Calculated properties

## rock-salt CdTe (Fm-3m)
r²SCAN+rVV10 results
volume per atom: 27.7 Å³ per atom
measured: CdTe (F-43m): volume = 34.01 Å³/atom (diffraction)

## BiCd2O2(AsO4) (Cmc21, #36)
r2SCAN results
volume per atom: 14.2 Å³ per atom

## Pb8Ti7NbO24 (Pm-3m, #221)
HSE06 results
volume per atom: 12.2 Å³ per atom

## tetragonal spinel Mn3O4
HSE06 results
volume per atom: 11.2 Å³ per atom
measured: volume = 11.16 Å³/atom (diffraction)

## Zr2TcCu (Fm-3m, #225)
r2SCAN results
volume per atom: 17.6 Å³ per atom

## In8Tc(PF6)7F6 (P1, #1)
r2SCAN results
volume per atom: 15.2 Å³ per atom

## Ag8Mg16Ga7SbTe32 (I-42m, #121), NM calculation
HSEsol results
volume per atom: 31.7 Å³ per atom

## LiNi4As2 (P42/mnm, #136)
r2SCAN results
volume per atom: 13.0 Å³ per atom

## Zn16MnHf15O48 (R3, #146)
r2SCAN results
volume per atom: 11.6 Å³ per atom

## La2PdCu5 (Cmcm, #63)
r2SCAN results
volume per atom: 18.4 Å³ per atom

## Gd15Cu16ScO48 (R3, #146)
HSE06 results
volume per atom: 10.8 Å³ per atom

## Y4PtTe (P21/m, #11)
r2SCAN results
volume per atom: 28.1 Å³ per atom